Calculated properties

Task: estimate the DFT-PBEsol result for Sr2ScInTe4 (P2/m).
Answer: heat of formation -1.19 eV/atom

Task: estimate the DFT-HSE06 result for orthorhombic Gd3Pb7 (Cmmm).
Answer: density of states within about 0.2 eV of the Fermi energy 0.382 states/eV per atom, electron spin polarization in an energy window around E_F -0.43 % and largest single-site spin moment (m_max) 7.185 μ_B

Q: What does optB88-vdW+U give for triclinic C6H14Fe2N4O4Se2 (P-1)?
A: The m_h* (harmonic average over directions) is 2.658 m0.

Task: estimate the DFT-HSE06 result for La4PTe3 (Cmmm).
Answer: volume per atom 32.2 Å³/atom

Q: What does DFT-r2SCAN give for MgHg4S5 (P63mc)?
A: The computed E_g (direct) is 0.284 eV.

Task: estimate the optB86b-vdW result for cubic Ni7V (Fm-3m).
Answer: net spin moment 0.15 Bohr magnetons per atom

Task: estimate the DFT-HSE06 result for tetragonal AgIr6Pt (P4/mmm).
Answer: density of states within about 0.2 eV of the Fermi energy 1.026 states/eV per atom, VRH shear modulus G 138.0 GPa, polycrystalline Young's modulus (Hill) 362.6 GPa, elastic constant C11 480.2 GPa, elastic constant C12 253.3 GPa and elastic constant C13 244.2 GPa

Q: What does PBEsol+DMFT give for cubic FeO6Sr2Y (Fm-3m)?
A: The largest screened d-shell local moment in the paramagnetic phase is 2.914 μ_B and the maximum instantaneous local moment of a d shell is 3.170 μ_B.

Q: What does DFT-HSE06 give for monoclinic Rb4SSe4Te (Cm) (ε_biax = +2.4% in the (100) plane)?
A: The computed band gap is 1.76 eV.

Task: estimate the LAK result for tetragonal AuIn2Ti (P4/mmm).
Answer: heat of formation -0.18 eV/atom

Q: What does PET-MAD-S 1.6+D3(BJ) (machine-learned potential) give for beta-InSe (P63/mmc) (+3.38% shear strain between [11-20] and [1-100])?
A: The energy relative to the unstrained structure is 2.345 meV atom⁻¹ and the tangential stress is 0.758 GPa.

Task: estimate the PET-OMat-S (machine-learned potential) result for orthorhombic Al2Co3Ir2Pt (Pmmm).
Answer: lowest zone-center optical phonon frequency (negative if imaginary) 85.97 cm^-1

Q: What does DFT-PBEsol give for orthorhombic AlCuNi2 (Pmmn)?
A: The heat of formation is -0.40 eV/atom.
In the lab, AlCuNi2 (alloy, Pm-3m) shows a formation enthalpy of -155.6 kJ/mol (high-temperature direct reaction calorimetry).

Q: What does MACE-MPA-0 (machine-learned potential) give for orthorhombic OTe5Zn6 (I222)?
A: The heat of formation is -0.43 eV/atom.

Task: estimate the DFT-HSE06 result for EuCo4P3 (P4/mmm) (-1% biaxial strain in the (001) plane).
Answer: density of states within about 0.2 eV of the Fermi energy 0.287 states/eV per atom, electron spin polarization in an energy window around E_F 13.14 %, largest single-site spin moment (m_max) 6.906 μ_B, energy relative to the unstrained structure 2.785 meV atom⁻¹ and average in-plane stress (tensile positive) -3.329 GPa

Task: estimate the HSE06+D3 result for trigonal HfS8SnTi2 (P3m1) (external pressure of 3 GPa).
Answer: volumetric strain -8.552 %

Task: estimate the DFT-r2SCAN result for orthorhombic As4LaSc3 (Cmmm).
Answer: density of states within about 0.2 eV of the Fermi energy 0.099 states/eV per atom

Task: estimate the DFT-PBEsol result for cubic AgZn5 (F-43m).
Answer: heat of formation 0.03 eV/atom

Task: estimate the rVV10 result for monoclinic C8H8BrNO2 (P21) (shear strain of +4.5% between the [100] and [010] directions) (remark: doubtful: the cell isn't fully relaxed).
Answer: m_h* (harmonic average over directions) 8.413 m0, energy relative to the unstrained structure 0.422 meV atom⁻¹ and tangential stress 0.288 GPa

Q: What does DFT-PBEsol give for monoclinic AsCoS (P21/c)?
A: The computed band gap is 0.00 eV.
In the lab, AsCoS (cobaltite, Pca21) shows a band gap of 0.75 eV (298 K).

Task: estimate the DFT-PBEsol result for tetragonal AuH6LiRb2 (I4/mmm) (uniaxially strained by +1% along [100]) (remark: doubtful).
Answer: effective mass of electrons 0.86 m0

Q: What does PET-MAD-S 1.6 (machine-learned potential) give for monoclinic Ga3In3PSb5 (Pm) (uniaxially strained by +0.8% along [001])?
A: The energy relative to the unstrained structure is 0.500 meV atom⁻¹ and the uniaxial stress σ (positive in tension) is 0.657 GPa.

Task: estimate the DFT-PBEsol result for cubic Al (Ia-3) (remark: without LO-TO splitting).
Answer: maximum zone-center phonon frequency (no LO-TO splitting) 377 cm^-1

Task: estimate the BEEF-vdW result for monoclinic Al2Mg2MnS6 (C2/m).
Answer: heat of formation -1.15 eV/atom

Task: estimate the rSCAN result for tetragonal BBaN3Sr2 (P4/mmm) (remark: doubtful: it includes the strain energy of another functional's geometry).
Answer: heat of formation -1.05 eV/atom

Task: estimate the DFT-HSE06 result for rhombohedral F6GeSr (R-3).
Answer: computed band gap 8.74 eV

Task: estimate the DFT-PBEsol result for tetragonal Cu2MnNiTe4 (P-42m).
Answer: volume per atom 23.0 Å³/atom

Q: What does DFT-PBEsol give for orthorhombic CN3NbZr3 (Amm2)?
A: The density of states within about 0.2 eV of the Fermi energy is 0.320 states/eV per atom, the VRH shear modulus G is 170.7 GPa, the polycrystalline Young's modulus (Hill) is 423.9 GPa, the Poisson's ratio from the Hill-averaged bulk and shear moduli is 0.241, the isotropic aggregate V_P is 8.180 km/s and the polycrystalline transverse sound velocity is 4.777 km/s.

Q: What does DFT-HSE06 give for triclinic Cd2HgSn2Te5 (P1) (remark: doubtful: it includes the strain energy of another functional's geometry)?
A: The energy relative to the ordered C2/m structure is 0.591 meV atom⁻¹.

Q: What does TM give for cubic Br6Na2U (Fm-3m) (remark: doubtful)?
A: The computed band gap is 0.00 eV.

Task: estimate the DFT-HSE06 result for m-HfO2 (shear strain of +1.5% between the [010] and [001] directions).
Answer: effective mass of electrons 1.36 m0

Q: What does MACE-MPA-0 (machine-learned potential) give for tetragonal Fe4GaGeNi2 (P-4m2)?
A: The lowest zone-center optical phonon frequency (negative if imaginary) is 90.91 cm^-1.